First-principles data

SrCaNi (space group P21/m) was studied in r2SCAN+rVV10, where its maximum atomic magnetic moment μ_max equals 0.21 μ_B, its μ_0M_s equals 0.00 T, its Fermi-level spin polarization magnitude equals 0.00 % and its energy of the lowest non-ferromagnetic order relative to the ferromagnetic state equals -6 meV per magnetic atom.
Measurements on Tl2MoO4 (P-3m1) find a volume of 19.68 Å³/atom (350 K, diffraction). Within r²SCAN, Tl2MoO4 (space group Fd-3m) is found to have a volume per atom of 19.0 Å^3/atom.
Sc3TiC2 (space group R-3m) was studied in r²SCAN, where its formation energy equals -0.58 eV/atom.
In experiments on Mg3TeO6 (R-3), the density is 4.45 g/cm³ (single crystal, X-ray density, X-ray diffraction). Within r²SCAN, Mg3TeO6 (space group R-3) is found to have a density of 4.50 g cm⁻³, a decomposition energy ΔEd (compound minus competing phases) of -50 meV atom⁻¹ and a cohesive energy per atom of 4.79 eV/atom.
SrSiN2 (space group P21/c) was studied in PBEsol ΔSCF, where its Ce³⁺ Stokes shift equals 0.56 eV.
Ta2Sb3S4 (space group P21/m) was studied in r2SCAN+D4, where its formation energy equals -0.78 eV/atom.
Within r2SCAN+rVV10, Na3Li(SO4)2 (space group P-1) is found to have a net spin moment of 0.00 μ_B/atom.
HgCd3Ge2Si2P8 (space group P-4) was studied in G0W0 with spin-orbit coupling, where its calculated bandgap equals 1.98 eV.
Within r2SCAN+U, HfTi2O6 (space group Pbcn) is found to have a shear modulus of elasticity of 74 GPa and an elastic modulus (E) of 192 GPa.
TaNbS3 (space group Cmc21) was studied in r²SCAN, where its net spin moment equals 0.00 μ_B/atom.
Within r²SCAN, YNb4C5 (space group C2/m) is found to have a shear modulus of elasticity of 178 GPa and an elastic modulus (E) of 434 GPa.
ScAlW3O12 (space group P213) was studied in HSE06, where its calculated direct gap Eg^dir equals 5.86 eV.
BaSnS3 (space group Pnma) was studied in r2SCAN+rVV10, where its net spin moment equals 0.00 μ_B/atom.
Ba7CuFe8As16O44 (space group Pm) was studied in r2SCAN+U, where its compression modulus equals 64 GPa.
the (1-10) KHg4InGa4Se6S6 surface (space group P1) (alternative termination) was studied in r²SCAN, where its specific surface energy equals 0.37 J m⁻².
Within r²SCAN, Mg3HgB6O13 (space group Cm) is found to have a shear modulus of elasticity of 81 GPa and an elastic modulus (E) of 212 GPa.
the (10-10) NiSn surface (space group P63/mmc) (slab: large) was studied in RPBE, where its energy of hydrogen adsorption with the revised Perdew–Burke–Ernzerhof (RPBE) functional equals -0.37 eV.
(H3O)8NiSn3Cl24·32H2O (space group P-1) was studied in r2SCAN+rVV10, where its density equals 1.95 g cm⁻³, its decomposition energy ΔEd (compound minus competing phases) equals 2 meV atom⁻¹ and its cohesive energy per atom equals 3.42 eV/atom.
Y2Os3BeSi4 (space group P-4m2) was studied in r²SCAN, where its net spin moment equals 0.00 μ_B/atom.
Within derived from HSE06, and from a hydrogen-like model (on r2SCAN's band mass), and from the study of a defect (r2SCAN, against HSE06's band edges), a Ga-for-Si substitution in BeAl3SiAs5 (space group P2) is found to have a formation energy of ionized Ga at the VBM of -0.76 eV.
Within r2SCAN+rVV10, Na3ScCl6 (space group P1) is found to have a shear modulus of elasticity of 10 GPa and an elastic modulus (E) of 26 GPa.
MgZnO2 (space group Pna21) was studied in r²SCAN, where its formation energy equals -2.24 eV/atom.
Within r2SCAN+rVV10, NaGaSe2 (space group I-4m2) is found to have a formation energy of -0.94 eV/atom.
Within r²SCAN, Sc2Nb2F13 (space group P1) (remark: the magnetic order is undecided) is found to have a net spin moment of 0.00 μ_B/atom.